At the r2SCAN+D3(BJ) level, C5H4As2O3Se2 in P-1 (P = 2 GPa) shows a computed band gap of 1.20 eV.
According to r2SCANh, cinnabar (mercury(II) sulfide) in P3221 ((11-20) biaxial strain, ε = -0.75%) has a computed band gap of 2.48 eV. Measurements on unstrained HgS (cinnabar (alpha), P3121) find a band gap of 2.1 eV (direct).
At the DFT-HSE06 level, Ga3Al5PAs7 in Pm (uniaxial [001] strain of +0.8%) shows a computed band gap of 1.92 eV.
At the HSE06+D3(BJ) level, C16H8N2 in P-1 shows a computed band gap of 2.12 eV.
At the M06-SX level, In2Al6P5As3 in P3m1 shows a computed band gap of 1.59 eV.
According to optB86b-vdW, MgLa2CoO6 in R-3 has a computed band gap of 0.00 eV.
According to HISS, TiW4 in I4/m has a computed band gap of 0.00 eV.
At the DFT-PBEsol level, Nb6InGa in Pm-3 (uniaxial [111] strain of -1.2%) shows a computed band gap of 0.00 eV.
According to DFT-r2SCAN, CdPtF6 in P-31c (at the lattice parameters of ZnPtF6) has a computed band gap of 2.98 eV.
At the optB88-vdW level, AlB2-type tungsten diboride in P6/mmm shows a computed band gap of 0.00 eV. Experiment gives WB2 (P63/mmc) a band gap of 0 eV (metallic, no gap).
According to AK13, Rb2ZnSnTe4 in I-42m (at the lattice parameters of Rb2CdSnTe4) has a computed band gap of 1.37 eV.
According to DFT-r2SCAN, Mo2CoB2 in Immm has a computed band gap of 0.00 eV.
At the TASK level, LiCu2AgZrSe4 in P-42m shows a computed band gap of 2.38 eV.
At the rev-vdW-DF2 level, Bi2In2Sb2S9 in C2/m shows a computed band gap of 0.58 eV.
At the DFT-r2SCAN level, MoFeIrGe in R3m shows a computed band gap of 0.00 eV.
At the DFT-r2SCAN level, SnHgSe2 in P3m1 shows a computed band gap of 0.00 eV.
At the DFT-HSE06 level, Ba2CuSi2O7 in P-421m shows a computed band gap of 3.55 eV.
According to BEEF-vdW, Sn2Si4C3Ge3 in Pmm2 has a computed band gap of 0.00 eV.
According to DFT-HSE06, Ag2HgSiS4 in Pmn21 ((001) biaxial strain, ε = -1.5%) has a computed band gap of 1.74 eV.
According to DFT-PBEsol, NbW4Mo5 in P4/mmm (uniaxial [001] strain of -1%) has a computed band gap of 0.00 eV.
At the DFT-PBEsol level, CoMo11 in Immm shows a computed band gap of 0.00 eV.
At the DFT-HSE06 level, Mn2GeCl6 in C2/m (up-down-up-down spin configuration) shows a computed band gap of 4.70 eV.
According to r2SCAN+D3(BJ), 1T-palladium disulfide has a computed band gap of 0.00 eV. When PdS2 (Pbca) is measured, the band gap is 0.7 eV.
According to DFT (LDA), Pb2Cd2SeTe3 in Pmm2 has a computed band gap of 0.00 eV.
According to SCAN+rVV10, MoCo in Pmma has a computed band gap of 0.00 eV.
According to DFT-HSE06, Rb2TaNbO6 in Imm2 has a computed band gap of 3.85 eV.
According to SCAN0, Ba2Mg2As2O in I4/mmm has a computed band gap of 1.79 eV.
At the r2SCANh level, C12H12N2Te2 in P-1 (+3% [001] uniaxial strain, lateral dimensions fixed) shows a computed band gap of 2.15 eV.
At the DFT (LDA) level, AlB2-type magnesium diboride shows a computed band gap of 0.00 eV. When it is measured, the band gap is 0 eV (a metal, no gap).
At the HSE06+D3(BJ) level, SnSi3Sb4S4 in P1 (at the lattice parameters of SnSi3As4S4) shows a computed band gap of 0.72 eV.
At the r2SCAN+D3(BJ)-ATM level, orthorhombic perovskite ScVO3 (+1% [010] uniaxial strain, lateral dimensions fixed) shows a computed band gap of 0.39 eV.
According to vdW-DF-C09, cubic antiperovskite Sr3SiO in Pm-3m has a computed band gap of 0.00 eV. Measurements on Sr3SiO (Pnma) find a band gap of 0.84 eV (powder, diffuse reflectance).